DFT results

At the DFT (LDA) level, MgBa3Ge2 in Pn-3m shows an energy of formation of -0.30 eV per atom.
According to PBEsol0, rhombohedral Al4C3 ([0001]–[11-20] shear strain: +5.4%) has a computed smallest direct gap of 3.526 eV, an energy relative to the unstrained cell of 12.02 meV/atom and a shear stress of 6.302 GPa.
At the hybrid DFT (HSE06) level, Ga3InPSb3 in P3m1 shows a density of states within about 0.2 eV of the Fermi level of 0.041 states/eV per atom.
At the DFT-PBEsol level, Ti4PAsBiSb in P2/m shows a density of states within about 0.2 eV of the Fermi level of 0.640 states/eV per atom.
At the DFT (r2SCAN) level, T′-CuLa2O4 in I4/mmm ((001) plane strained biaxially by -2%) shows a volume of 14.0 Å³ per atom. Measurements on unstrained CuLa2O4 (Cmce) find a volume of 13.63 Å³/atom (diffraction).
According to DFT-PBEsol, CdZnHgSe3 in Cc (uniaxially strained by -1% along [010]) has a volume of 26.1 Å³ per atom.
At the WC level, half-Heusler IrTaGe shows a hole mass (harmonic mean over directions) of 0.661 m_e.
At the hybrid DFT (HSE06) level, Ca2La4Sn2AsN in I4/mmm shows a computed band gap of 0.00 eV.